At the r²SCAN level, Sc5Co4Pd (P4/mmm, tetragonal) shows a volume per atom of 15.5 A^3/atom. According to r2SCAN+rVV10, MoPtNi2(100) (I-4m2, tetragonal) (5.4 Å film) has an electronic density of states near the Fermi level (within about 0.2 eV) of 1.095 states/eV per atom. According to LDA, Ge substituting for As in Ga4P3As (Cmc21) (1 in 4) has a calculated max. energy gap near EF of 0.825 eV and a calculated HOMO-LUMO energy gap ΔEHL of 0.000 eV. In the lab, GaP0.75As0.25 (alloy, F-43m) shows a band gap of 2.12 eV (300 K, indirect, single-crystal epitaxial film, optical measurement). At the PBEsol level, TiCu4 (I4/m, tetragonal) shows a heat of formation of -0.09 eV/atom. In the lab, TiCu4 (Pnma) shows a formation enthalpy of -27.65 kJ/mol (calorimetry). At the GAM level, Pd_Mg[0] (next to 2 Ca, 9 Mg and 1 Pd) in CaMg11Pd (P-1, triclinic) (26-atom cell) shows an electronic density of states near the Fermi level (within about 0.4 eV) of 0.482 states/eV per atom. At the PBEsol level, ZrPtCuAl(110) (F-43m, cubic) (4.5 Å film) (remark: doubtful) shows a work function of 4.07 eV. At the r²SCAN level, BaZnIn(010) (C2/m, monoclinic) (10.0 Å film) shows an electronic density of states near the Fermi level (within about 0.2 eV) of 0.626 states/eV per atom. According to r²SCAN, Sr2IrPt3Al4 (P-4m2) has an electronic density of states near the Fermi level (within about 0.4 eV) of 0.427 states/eV per atom. According to HSEsol, Zr6TiBi2 (P-62m, hexagonal) has a bulk modulus B0 of 107 GPa. According to HSE06, RbCu2I3(001) (Pnma, orthorhombic) (16.6 Å film) has an ionisation energy of 6.09 eV. According to LDA, Pb2RuBiO6(001) (P2_1/c, monoclinic) (12.5 Å film) (remark: not the ground state) has an electronic density of states near the Fermi level (within about 0.2 eV) of 0.507 states/eV per atom, an electron spin polarization in an energy window around EF of 0.24 % and a largest atomic spin magnetic moment of 1.286 Bohr magnetons. At the r²SCAN level, SrAl(11-20) (R-3m, rhombohedral) (6.7 Å film) shows an electronic density of states near the Fermi level (within about 0.2 eV) of 0.762 states/eV per atom. According to LDA, Ca2MgSe3(100) (Immm, orthorhombic) (8.1 Å film) (remark: doubtful: it includes the strain energy of another functional's geometry) has a surface formation energy of 0.93 J/m^2. According to r2SCAN+rVV10, PbAl2TiO6 (C2/c) has a heat of formation of -2.86 eV/atom. At the HSE06 level, B2 ScAu(110) (19.0 Å film) shows a calculated bandgap of 0.00 eV. As measured, bulk ScAu (CsCl type, Pm-3m) has a band gap of 0 eV (a metal, no gap). At the HSE06 level, CrIrAl2(110) (Fm-3m, cubic) (6.4 Å film) shows an electronic density of states near the Fermi level (within about 0.2 eV) of 0.335 states/eV per atom and a largest atomic spin magnetic moment of 3.754 Bohr magnetons.